Computed values

- CsTl2Bi2Cl9 in P-3m1: DFT-HSE06 computed energy gap 3.69 eV
- rhombohedral Al7Au2Sr3 in #166: DFT-r2SCAN computed energy gap 0.00 eV
- AgAuS4 in P2/c: DFT-r2SCAN computed energy gap 0.51 eV
- gamma-tantalum oxide nitride: DFT-HSE06 computed energy gap 3.41 eV; vs observed: optical gap = 2.15 eV (roughly, at an unstated temperature)